Calculated properties

formula  symmetry  case  method  remark  result  lab value
Sc12FeAl3  P4/mmm  neutral Fe-on-Al antisite (site 2 of 2), 32-atom cell, from the pure elements  r²SCAN  doubtful  formation energy E_f 1.81 eV  -
(001) GaHg2CsSe4 surface  I222  slab thickness = 13.7 Å  DFT-LDA  -  electron affinity χ 3.72 eV  -
ScMoO2  R-3m  -  GAM  -  computed band gap Eg 0.00 eV  -
Ru2SrBa3O9  P-3m1  point defect Mn_Ru, 1 out of 6  HSE  doubtful  total magnetization of the cell 0.999 μ_B; maximum spin magnetic moment on a single atom 2.890 μ_B  -
Ga2Nb3Ti  -  slab model of the (010) surface, slab thickness of about 13 Å, surface indexed in the ordered cell  GGA-PBEsol  -  electron work function 4.32 eV  -
Zn2Cu9Au3Ba6As10  P1  middle dopant pair  PET-MAD-S 1.6 (machine-learned potential)  -  pair association energy (negative favors association) 0.654 eV  -
TaIrAl  P-62m  (10-10) surface, 6.4 Å film  GGA-PBEsol  -  electron work function 4.53 eV  -
(11-20) RuVBaO6 surface  P312  slab thickness = 5.1 Å  r2SCAN+D3(BJ)-ATM  not the ground state  total magnetic moment per atom 0.11 μB/atom  -
FeCo2PdB4  P-1  -  HSE  -  DOS within ~0.4 eV of EF 0.156 states/eV per atom  -
GaTaO4  Pnc2  neutral Ta-on-Ga antisite, 24-atom cell  GGA-PBEsol  -  computed largest spacing between adjacent energy levels near the Fermi level 2.636 eV; computed electronic gap between occupied and empty levels 0.314 eV  undoped GaTaO4 (P2/c): band gap 4.61 eV (powder, diffuse reflectance)
(100) Ag2Pt5Mg surface  I4/mmm  slab thickness = 5.9 Å  r2SCAN+SOC  -  DOS within ~0.2 eV of EF 0.826 states/eV per atom  -
(11-20) BaGeAs surface  P-6m2  slab thickness = 18.3 Å  optB88-vdW  doubtful: it includes the strain energy of another functional's geometry  surface energy γ 0.35 J/m²  -
Mg2AgInS4  Cm  -  HSE  -  atomic volume 23.7 Å³ per atom  -
PtTl2Cl4Br2  I4/mmm  point defect Sb_Pt, 1 out of 4  GGA-PBEsol  -  ΔE_sub -0.69 eV  -
Sc2YH3I6  Cm  -  mBEEF  -  hole conductivity effective mass (directional harmonic mean) 1.403 m_0  -
SiO2  P21/c  -  r²SCAN  -  cell parameter a 8.834 angstrom; lattice constant b 7.894 angstrom; c-axis lattice parameter 8.835 angstrom; lattice angle β of the conventional cell 90.26 deg  -
TaSnO3  C2  point defect Al_Sn (site 2 of 2), 1 out of 6  r²SCAN  doubtful: the moment doesn't fit the electron count, so bands are partly filled on this k-mesh  total magnetization of the cell 0.556 μ_B; maximum spin magnetic moment on a single atom 0.025 μ_B  -
SrPdTe  P-6m2  (11-20) surface, 6.9 Å film  sX-LDA  -  computed band gap Eg 0.91 eV  -
In6Al7  R-3m  -  r2SCAN+SOC  -  DOS within ~0.4 eV of EF 0.379 states/eV per atom  -
(110) B2 RuTi surface  Pm-3m  slab thickness = 6.5 Å  r²SCAN  -  nearest-neighbor distance averaged over all atoms 2.610 angstrom; slab thickness between the outermost nuclei 4.326 angstrom; shortest interatomic distance 2.568 angstrom  -
Al6Ga2Sr  P4/mmm  point defect Si_Al (site 2 of 3), 1 out of 24  MS0  -  DOS within ~0.4 eV of EF 0.424 states/eV per atom  -
VZn3Ga3  R-3m  -  r²SCAN  -  DOS within ~0.4 eV of EF 0.273 states/eV per atom  -
(110) Au5Pd4 surface  I4/mmm  slab thickness = 12.0 Å  MS0  doubtful: it includes the strain energy of another functional's geometry  surface energy γ 1.38 J/m²  -
RhCaP  P213  point defect S_P, 1 out of 8  HISS  -  DOS within ~0.4 eV of EF 0.207 states/eV per atom  -
AlB2-type HfB2  P6/mmm  Ti substituting for Hf, 1 in 8  HSE  -  ΔE_sub 0.06 eV  -
(010) Hf2Se3 surface  C2/c  slab thickness = 22.3 Å  DFT-LDA  -  DOS within ~0.2 eV of EF 0.501 states/eV per atom  -
ZnCu6O8  I4/mmm  point defect P_O, 1 out of 16  GGA-PBEsol  -  DOS within ~0.4 eV of EF 0.409 states/eV per atom  -
Cu3Ag3P2S8  P1  point defect Pb_Ag (site 3 of 3), 1 out of 6  r2SCAN+rVV10  -  total magnetization of the cell 1 μ_B; maximum spin magnetic moment on a single atom 0.201 μ_B  -
MnPdNi  P-6m2  -  PBEsol+DMFT  -  computed band gap Eg 0.00 eV  -
(110) SbAs2Se6 surface  C2/c  slab thickness = 15.8 Å  HSEsol  -  computed band gap Eg 0.00 eV  -
Fe2MnScC  P4/mmm  -  OFR2  -  DOS within ~0.4 eV of EF 0.550 states/eV per atom; maximum spin magnetic moment on a single atom 2.072 μ_B  -
hexagonal-diamond Ge  P63/mmc  -  DFT-LDA  -  computed band gap Eg 0.00 eV  -